First-principles data

At the GGA-PBEsol level, Sr2FeAuO6 [R-3, No. 148] (remark: not the ground state) shows a computed band gap of 0.00 eV.
At the AM05 level, Ga3AlAsSb2P [Pm] shows a volume of 24.9 Å³ per atom.
According to r²SCAN, Mg4BiPN6 [Cm, No. 8] has a static permittivity of 10.0.
According to HSE, wurtzite CdO has a computed band gap of 1.10 eV. Experiment gives CdO (phase not stated) an optical gap of 2.1 eV (table mostly from optical gaps).
At the rVV10 level, 1T-SiTe2 shows a mean Fermi velocity of 5.035 10⁵ m/s.
At the r2SCAN+rVV10 level, ReAg8 [I4/mmm, No. 139] (constrained to the RePt8 lattice) shows a density of states within about 0.2 eV of the Fermi level of 0.459 states/eV per atom, a spin polarisation near the Fermi level of -27.84 % and a largest spin moment on one atom of 2.065 μB.
According to MS1, CuAu-ordered InCuS2 [P-4m2, No. 115] has an energy of formation of -0.47 eV per atom. Measurements on InCuS2 (I-42d) find a formation enthalpy of -221.7 kJ/mol, or -0.5744 eV/atom.
At the r2SCAN+rVV10 level, Ti2CrH2 [I4/mmm, No. 139] shows an energy of formation of -0.22 eV per atom.
At the GGA-PBEsol level, Ga3In2As4Sb [Cm, No. 8] (remark: without LO-TO splitting) shows a top optical phonon of 251 cm⁻¹.
At the HSEsol+SOC level, Cu3AsTe2Se2 [C2] (+1% uniaxial strain along [001]) shows a volume of 23.2 Å³ per atom.
At the DFT-LDA level, Sc2O2S [P-3m1] (remark: doubtful: it includes the strain energy of another functional's geometry) shows an energy of formation of -3.37 eV per atom. When Sc2O2S (hexagonal, P63/mmc) is measured, the formation enthalpy is -1828 kJ/mol (298 K).
At the vdW-DF-cx level, VWSe2Te2 [P-6m2] shows a net moment of 0.16 μB per atom.
At the DFT-LDA level, ordered Al0.5In0.5O [I4mm, No. 107] shows a computed smallest direct gap of 2.370 eV.
According to r²SCAN, PbSiO4 [C222_1, No. 20] has a computed band gap of 1.77 eV.
At the r²SCAN level, Ga2Al2TeS3Se2 [P1, No. 1] shows a lowest optical phonon at the zone centre (negative if imaginary) of 61.77 cm⁻¹.
At the PBE0+SOC level, Ag6N2O6SeS [R3] shows a transverse speed of sound in a polycrystal of 1.375 km/s and an elastic Debye temperature of 185.2 K.